At the AM05 level, SrIrCoSi2 in I-4m2, no. 119 shows a density of states within about 0.2 eV of the Fermi level of 0.356 states/eV per atom. At the PBEsol level, In2AsSb in R3m (remark: without LO-TO splitting) shows a highest zone-center phonon of 206 cm-1. According to HSE06, Sr2IrNi2 in Immm, no. 71 (remark: doubtful: it includes the strain energy of another functional's geometry) has a formation energy of -0.06 eV/atom. According to MACE-MPA-0 (machine-learned potential), Cs4RbCuO2Te in P4/mmm, no. 123 has a volume of 37.6 Å³/atom. At the PBEsol level, Ca4PbTe5 in I4/mmm shows a bulk modulus of 42 GPa. At the PBEsol level, NbRuMo4 in P3m1 shows a resistivity times mean free path, ρλ (in the basal plane) of 10.54 10⁻¹⁶ Ω m², a resistivity times mean free path, ρλ (along c) of 9.393 10⁻¹⁶ Ω m², a Poisson's ratio (Hill average) of 0.319, a longitudinal speed of sound in a polycrystal of 6.312 km/s, a transverse speed of sound in a polycrystal of 3.256 km/s and an elastic Debye temperature of 436.7 K. At the HSE06 level, PdAl2 in Fm-3m, no. 225 shows a density of states within about 0.2 eV of the Fermi level of 0.328 states/eV per atom and a mean Fermi velocity of 12.53 10⁵ m/s. According to AM05, TaRuCu4 in F-43m, no. 216 (remark: doubtful: it includes the strain energy of another functional's geometry) has a formation energy of -0.02 eV/atom. At the r2SCAN level, La2Se3S in Imm2 shows a static dielectric constant of 15.4. At the SOGGA11-X level, SrHfO3 in R-3c, no. 167 shows a calculated smallest direct gap of 7.966 eV. Experiment gives SrHfO3 (Pnma) a band gap of 6.1 eV (film, spectroscopic ellipsometry). According to HSE12, TiPH in F-43m, no. 216 has a lowest optical phonon at the zone centre (negative if imaginary) of -537.6 cm⁻¹. According to HSE06, CaCoPtO6 in P312, no. 149 (remark: doubtful: the run may have ended in a false, metastable or unconverged electronic or spin state; without LO-TO splitting) has a highest zone-center phonon of 809 cm-1. At the r2SCAN level, RuIrCu in P4/nmm, no. 129 shows a density of states within about 0.2 eV of the Fermi level of 0.725 states/eV per atom, a Drude plasma energy (mean over directions) of 6.223 eV, a Drude plasma energy (in the basal plane) of 6.825 eV, a Drude plasma energy (along c) of 4.800 eV, a resistivity times mean free path, ρλ (mean over directions) of 7.074 10⁻¹⁶ Ω m² and a resistivity times mean free path, ρλ (in the basal plane) of 5.834 10⁻¹⁶ Ω m². At the r2SCAN+D3(BJ)-ATM level, Li2InAlSe2S2 in C2 shows a formation energy of -1.25 eV/atom. According to PBEsol, SrCO3 in Imm2, no. 44 has a static dielectric constant of 7.8. Experiment gives SrCO3 (strontianite, Pnma) a static permittivity of 8.85 (at 1 MHz). According to r2SCAN+D3(BJ), ZnAlNO in Pca21, no. 29 (remark: without LO-TO splitting) has a highest zone-center phonon of 772 cm-1. According to PBEsol, MnRu4Ga3 in R-3m, no. 166 (remark: not the ground state) has a bulk modulus of 237 GPa. At the r2SCAN level, CdZn2S2Se in Cmc21, no. 36 shows a calculated smallest direct gap of 2.013 eV. At the PET-OMAD-S (machine-learned potential) level, L12 Pd3Sn in Pm-3m, no. 221 (-1.5% equibiaxial strain in (111)) shows a lowest optical phonon at the zone centre (negative if imaginary) of 114.3 cm⁻¹. At the PET-OMat-S (machine-learned potential) level, TiIrPtAu in Pmmm, no. 47 (using the TiIrPtNi cell parameters) shows a lowest optical phonon at the zone centre (negative if imaginary) of 131.7 cm⁻¹. According to r2SCAN, Cu3AsSe4 in P-43m has a lowest optical phonon at the zone centre (negative if imaginary) of 62.91 cm⁻¹. At the r2SCAN level, InGaS2Se in Cm (+0.75% biaxial strain in the (001) plane) shows an energy relative to the unstrained cell of 0.565 meV/atom and a mean in-plane stress, positive in tension of 0.472 GPa. According to r2SCAN, Ga2AlSb3 in C222, no. 21 has a lowest optical phonon at the zone centre (negative if imaginary) of 58.15 cm⁻¹, a mean lattice thermal conductivity at 300 K of 36.62 W/(m K) and a mean lattice thermal conductivity at 300 K with a single isotope of each element of 37.33 W/(m K). At the r2SCAN level, Ir2RhAl3 in Cmmm, no. 65 (-1% equibiaxial strain in (001)) shows a volume of 13.2 Å³/atom.